Q: What does optB88-vdW give for La3LuN4 (Pm-3m, #221) (remark: doubtful: it includes the strain energy of another functional's geometry)?
A: The formation energy per atom is -1.6 eV per atom.

Task: estimate the DFT (LDA) result for cubic ZrOS.
Answer: calculated max. energy gap near EF 2.290 eV and calculated gap between the highest occupied and lowest unoccupied levels 2.290 eV

Task: estimate the DFT-PBE result for tetragonal WSi2.
Answer: cell parameter a 3.229 Å and unit-cell edge length c 7.869 Å
Measurements on WSi2 (I4/mmm) find a = 3.211 Å (tetragonal).

Task: estimate the DFT (LDA) result for Nb2Cr2CN (P4mm).
Answer: formation energy per atom -0.7 eV per atom

Task: estimate the DFT-r2SCAN result for Sn on the P site (Sn_P) (site 4 of 7) in Ga3Al4P7 (R3m, #160) (doped with 14.3% tin).
Answer: cell parameter a 3.888 Å, unit-cell edge length c 68.81 Å, average nearest-neighbor distance at the 4-coordinate dopant site 2.647 Å and relative change in volume per atom 4.941 %

Task: estimate the DFT-PBEsol result for the (11-20) CdHgSSe surface (R3m, #160) (4.2 Å thick film).
Answer: IP 5.6 eV

Task: estimate the PBE+D3(BJ) result for a sheet of SnCuO2 (P4mm) (3 layers).
Answer: ⟨dNN⟩ 2.025 Å, out-of-plane distance between the outermost atoms 10.20 Å and mean spacing of neighbouring layers 4.327 Å

Task: estimate the PBE+D3 result for La4Al3GaO12 (R-3, #148).
Answer: directionally averaged hole effective mass (harmonic mean) 1.673 m0

Task: estimate the DFT (LDA) result for a neutral H interstitial in Cs2MnTe2 (C2/c) (30-atom cell, from the pure elements) (remark: doubtful: it includes the strain energy of another functional's geometry).
Answer: E_form 0.6 eV

Task: estimate the DFT (LDA) result for the (101) surface of CuAl2-type CrSb2 (I4/mcm) (6.5 Å film).
Answer: net magnetization 0.8 Bohr magnetons per atom

Q: What does DFT-PBE give for a neutral missing Ni atom (V_Ni) (site 2 of 3) in Pt5Ni3Ge2Si6 (Pm, #6) (relative to the pure elements, supercell of 32 atoms)?
A: The E_form is 1.4 eV.

Task: estimate the r2SCAN+D3(BJ) result for Si on the Ga site (Si_Ga) in CuPt-ordered Ga0.5Al0.5As (R3m, #160) (1/7 substitution) (remark: doubtful: it includes the strain energy of another functional's geometry).
Answer: ΔE_sub 1.8 eV

Task: estimate the DFT-r2SCAN result for a free-standing 2D crystal of SnGeSSe3 (remark: doubtful).
Answer: electron affinity 5.5 eV

Q: What does DFT-PBE give for InBi (P63/mmc, #194)?
A: The electronic density of states near the Fermi level (within about 0.4 eV) is 0.624 states/eV per atom.

Task: estimate the DFT-PBEsol result for the (0001) α-Ga2O3 surface (R-3c, #167) (6.7 Å thick film).
Answer: E_surf 1.0 J m⁻²

Task: estimate the DFT (LDA) result for a free-standing 2D crystal of Janus SnSSe (layer count 2) (remark: doubtful).
Answer: electron affinity 5.3 eV

Q: What does DFT (LDA) give for Ti on the Hf site (Ti_Hf) in HfTe2 (P-3m1, #164) (1/9 substitution)?
A: The electronic density of states near the Fermi level (within about 0.4 eV) is 0.326 states/eV per atom.

Task: estimate the DFT (LDA) result for Nb on the W site (Nb_W) in ordered W0.5Mo0.5S2 (P-6m2, #187) (1/4 substitution) (remark: doubtful: it includes the strain energy of another functional's geometry).
Answer: ΔE_sub -0.8 eV

Task: estimate the MACE-MPA-0 (machine-learned potential) result for Hg3Mg3Se5S (P31m).
Answer: compression modulus 44 GPa

Task: estimate the PBE+D3(BJ) result for ordered W0.25Mo0.75Se2 (P-6m2, #187).
Answer: cell parameter a 3.278 Å and unit-cell edge length c 25.49 Å

Task: estimate the DFT-PBE result for a neutral W vacancy in WMoGeSi3 (Amm2) (36-atom cell).
Answer: electronic density of states near the Fermi level (within about 0.4 eV) 0.148 states/eV per atom

Q: What does MACE-MPA-0 (machine-learned potential) give for a neutral missing B atom (V_B) in w-BN (P63mc, #186) (+1.5% biaxial (0001) strain, 48-atom supercell, B-rich conditions)?
A: The E_form is 3.8 eV.

Q: What does DFT-PBE give for Hf5N5O2 (C2/m, #12)?
A: The cell parameter a is 10.44 Å, the b lattice parameter is 3.078 Å and the unit-cell edge length c is 9.149 Å.

Task: estimate the PET-OMat-S (machine-learned potential) result for NiZnSn8 (C222).
Answer: compression modulus 47 GPa

Task: estimate the PBE+D3 result for Pb on the Ga site (Pb_Ga) in InGaSeTe (R3m, #160) (doped with 25% lead).
Answer: calculated gap between the highest occupied and lowest unoccupied levels 0.000 eV

Task: estimate the revPBE+D3(BJ) result for the (11-20) MgGeN2 surface (P3m1, #156) (8.0 Å thick film).
Answer: calculated energy band gap 0.9 eV
Measurements on MgGeN2 (Pna21) find a band gap of 4.28 eV (film, optical transmittance).

Task: estimate the WC result for the (11-20) IrCu surface (P-6m2, #187) (8.0 Å thick film).
Answer: electronic density of states near the Fermi level (within about 0.2 eV) 1.056 states/eV per atom

Task: estimate the PET-OMat-S (machine-learned potential) result for the (001) surface of MoFe2B4 (Immm) (18.9 Å film).
Answer: E_surf 2.4 J m⁻²

Q: What does DFT-PBE give for the (11-20) In3P2Sb surface (P3m1, #156) (8.7 Å thick film)?
A: The electron affinity is 4.0 eV.

Q: What does DFT-PBEsol give for the (010) surface of Ge2N2O (Cmc21) (11.6 Å film)?
A: The ⟨dNN⟩ is 1.792 Å, the vertical distance between the film's topmost and bottommost nuclei is 10.24 Å and the minimum interatomic distance is 1.739 Å.

Q: What does DFT-PBEsol give for SrCaTiSnO6 (Pmmm, #47)?
A: The cell volume per atom is 12 Å3/atom.

Q: What does DFT-PBE give for InGaAlP3 (Cm, #8)?
A: The directionally averaged hole effective mass (harmonic mean) is 0.254 m0.